At the HSE06 level, Ca4Zn2N2BiSb (I4/mmm) shows a theoretical band gap of 0.00 eV. At the r²SCAN level, rhombohedral Ga₂Al₅P₇ (No. 160) (ε_[112̄0] = -1%, uniaxial) shows a theoretical band gap of 1.73 eV. According to r²SCAN, Ti6Pb2O (P-3m1) has a theoretical band gap of 0.00 eV. According to r2SCAN+SOC, trigonal IrGe₄ (No. 152) (ε_[112̄0] = -1%, uniaxial) has a theoretical band gap of 0.00 eV. According to r²SCAN, orthorhombic Zr₃Ni₄Ge₄ (No. 71) (biaxially strained by -1.2% in the (001) plane) has a theoretical band gap of 0.00 eV. According to r2SCANh, rhombohedral LiCa₂AgCl₆ (No. 146) (biaxially strained by +1% in the (0001) plane) has a theoretical band gap of 5.07 eV. At the TPSSh level, wurtzite ZnO (P63mc) (+2.25% shear strain between [11-20] and [1-100]) shows a theoretical band gap of 1.69 eV. In the lab, unstrained ZnO (P63mc) shows a band gap of 3.4 eV (0 K). According to HSE06, rhombohedral lithium metaantimonate (LiSbO₃) (No. 167) has a theoretical band gap of 3.79 eV. According to TPSS, trigonal MgZn₂O₃ (No. 164) has a theoretical band gap of 1.62 eV. In the lab, MgZn2O3 (alloy, P63mc) shows a band gap of 3.99 eV (film, optical transmission). At the WC level, rhombohedral LaInS₂ (No. 166) shows a theoretical band gap of 1.53 eV. According to HSE06, cubic Sr₄Ga₆O₁₂S (No. 217) (biaxially strained by +0.75% in the (001) plane) has a theoretical band gap of 3.78 eV. According to LDA, tetragonal Hf₆Ga₂Si (No. 123) has a theoretical band gap of 0.00 eV.